DFT results

Crystal & Symmetry & Functional & Spin magnetisation [T] & measured \\
\hline
Rb2KFeF6 & Fm-3m & r2SCAN + spin-orbit coupling & 0.33 & - \\
BaPaMoO$_{6}$ & P-31c, #163 & r2SCAN + spin-orbit coupling & 0.08 & - \\
MnPtCuGa & F-43m, #216 & r2SCAN + spin-orbit coupling & 0.86 & - \\
MnPd$_{7}$Sb$_{2}$As$_{2}$ & I4/mmm, #139 & r2SCAN + spin-orbit coupling & 0.22 & - \\
Ti$_{4}$CoCu & P4/mmm, #123 & r2SCAN + spin-orbit coupling & 0.08 & - \\
Y$_{12}$Fe$_{6}$Ge & Im-3, #204 & r2SCAN + spin-orbit coupling & 0.22 & - \\
Ti5CoNi4 & P4/mmm & r2SCAN + spin-orbit coupling & 0.11 & - \\
Sc$_{4}$Mg$_{3}$Co & P4/mmm, #123 & r2SCAN + spin-orbit coupling & 0.06 & - \\
Fe2RuSi & F-43m & r2SCAN + spin-orbit coupling & 1.29 & Fe2RuSi (Fm-3m): saturation moment per atom 1.218 μB (saturation magnetization at 5 K) \\
NaAc$_{2}$WO$_{6}$ & R-3, #148 & r2SCAN + spin-orbit coupling & 0.08 & - \\
ScCo$_{4}$Al & F-43m, #216 & r2SCAN + spin-orbit coupling & 0.88 & - \\
B2 MnNi & Pm-3m, #221 & r2SCAN + spin-orbit coupling & 2.25 & - \\
TiMnP & Pnma & r2SCAN + spin-orbit coupling & 0.61 & - \\
GdSc(BO$_{3}$)$_{2}$ & R-3, #148 & r2SCAN + spin-orbit coupling & 0.73 & - \\
Fe4RhAu & F-43m & r2SCAN + spin-orbit coupling & 1.76 & - \\
Mn$_{6}$Ga$_{2}$C & P4/mmm, #123 & r2SCAN + spin-orbit coupling & 0.49 & - \\